First-principles data

With rev-vdW-DF2, we obtain for Sn3S5Se [R3] a computed E$_{g}$ (direct) of 1.179 eV.
With DFT-r2SCAN, we obtain for Na2AlBO4 [I-4] a computed E$_{g}$ (direct) of 5.664 eV.
With DFT (LDA), we obtain for rhombohedral Lu$_{6}$MoO$_{12}$ a computed E$_{g}$ (direct) of 2.221 eV.
Calculations on C$_{4}$H$_{6}$N$_{4}$O$_{3}$Se$_{2}$ [P$\bar{1}$] (at 2 GPa) with HSE06+D3 yield a computed E$_{g}$ (direct) of 4.096 eV.
Calculations on C$_{18}$H$_{12}$BrN$_{3}$O$_{3}$ [P$\bar{1}$] with DD-PBE0+SOC yield a computed E$_{g}$ (direct) of 4.248 eV.
With revTPSS, we obtain for C$_{8}$H$_{18}$N$_{2}$Te$_{4}$ [C2/m] (at 1 GPa) a computed E$_{g}$ (direct) of 0.686 eV.
Calculations on magnesium metagermanate [P2$_{1}$/m] (at 2 GPa) with DD-RSH-CAM yield a computed E$_{g}$ (direct) of 7.535 eV. When MgGeO3 (Pbca) at ambient pressure is measured, the optical gap is 5.68 eV (polycrystal, 295 K, diffuse reflectance).
With HSE06+D3(BJ), we obtain for C$_{28}$H$_{14}$O$_{6}$ [P2$_{1}$/c] (at 8 GPa) a computed E$_{g}$ (direct) of 0.906 eV and an orientationally averaged effective hole mass (harmonic average) of 1.376 m_0.
With TPSS, we obtain for Br6 Ca1 K1 Na1 Sr1 [R3] a computed E$_{g}$ (direct) of 4.952 eV.
With DD-RSH-CAM, we obtain for oxammite (C$_{2}$H$_{10}$N$_{2}$O$_{5}$) (at 8 GPa) a computed E$_{g}$ (direct) of 7.631 eV.
Calculations on As1 Ge1 P1 Sn1 Zn1 [P1] with r²SCAN-L yield a computed E$_{g}$ (direct) of 0.414 eV.
Calculations on Ga2 Ru1 [Fddd] (-0.5% biaxial strain in the (001) plane) with MS1 yield a computed E$_{g}$ (direct) of 1.165 eV.
With DFT-PBEsol, we obtain for NaCuSe [Cmme] (+2% biaxial strain in the (001) plane, other dimensions held) a computed E$_{g}$ (direct) of 1.979 eV.
With SOGGA, we obtain for Rb2KCu3Bi2 [R-3m] a computed E$_{g}$ (direct) of 1.177 eV.
With DFT-HSE06, we obtain for N2 Sc1 Y1 [C2/m] (-1.5% uniaxial strain along [010]) a computed E$_{g}$ (direct) of 1.597 eV.
Calculations on Cs3 I2 O1 Rb1 [Immm] (+2% biaxial strain in the (001) plane) with HLE16 yield a computed E$_{g}$ (direct) of 2.450 eV.
With DFT (LDA), we obtain for 9R-barium metasilicate (+0.75% biaxial strain in the (0001) plane) a computed E$_{g}$ (direct) of 3.473 eV.
Calculations on rubidium indium molybdate [P$\bar{3}$m1] with RS-DDH yield a computed E$_{g}$ (direct) of 7.357 eV.
With TASK, we obtain for sodium oxide [Fd$\bar{3}$m] a computed E$_{g}$ (direct) of 2.946 eV.
Calculations on Cd1 In4 Sb4 Se1 [R3m] with DFT-HSE06 yield a computed E$_{g}$ (direct) of 0.308 eV.
Calculations on lead metaantimonate [P$\bar{3}$1m] (+1.5% uniaxial strain along [1-100], other dimensions held) with DFT (LDA) yield a computed E$_{g}$ (direct) of 2.067 eV.
Calculations on ordered AlP$_{0.4}$As$_{0.6}$ [I$\bar{4}$m2] (at 4 GPa) with AM05 yield a computed E$_{g}$ (direct) of 1.410 eV.
Calculations on C$_{3}$H$_{9}$ClPb [P2$_{1}$/m] with HSE06+D3 yield a computed E$_{g}$ (direct) of 5.174 eV.
With mBJ, we obtain for F1 Nb2 O7 Sb1 [Cmmm] (+3% biaxial strain in the (001) plane) a computed E$_{g}$ (direct) of 2.763 eV.
Calculations on ordered Ba$_{0.25}$Ca$_{0.75}$S [Cmmm] with DFT-PBEsol yield a computed E$_{g}$ (direct) of 2.019 eV.
Calculations on C34H54S2 [P-1] with HSE06+D3 yield a computed E$_{g}$ (direct) of 3.561 eV.
Calculations on RuFeP4 [P2/m] (+2% biaxial strain in the (001) plane) with B1WC yield a computed E$_{g}$ (direct) of 1.606 eV.
Calculations on Ba4SnGe3O12 [P1] with r²SCAN0 yield a computed E$_{g}$ (direct) of 5.808 eV.
With HSE06@PBE, we obtain for ordered Mg$_{0.25}$Zn$_{0.75}$O [Pm] (+1.5% uniaxial strain along [001]) a computed E$_{g}$ (direct) of 3.088 eV. Experimentally, Mg0.25Zn0.75O (alloy, wurtzite, P63mc) has a band gap of 3.8 eV (film, 300 K, optical absorption).
With r²SCANh, we obtain for strontium nitride hydride [Fd$\bar{3}$m] a computed E$_{g}$ (direct) of 2.524 eV.
With SCAN0, we obtain for Hf2 O8 Si1 Ti1 [P2/m] (at 3 GPa) a computed E$_{g}$ (direct) of 4.949 eV.
With BLYP, we obtain for a nanosheet of cadmium bromide (-1% uniaxial strain in its plane, at right angles to a shortest lattice vector) a computed E$_{g}$ (direct) of 2.939 eV.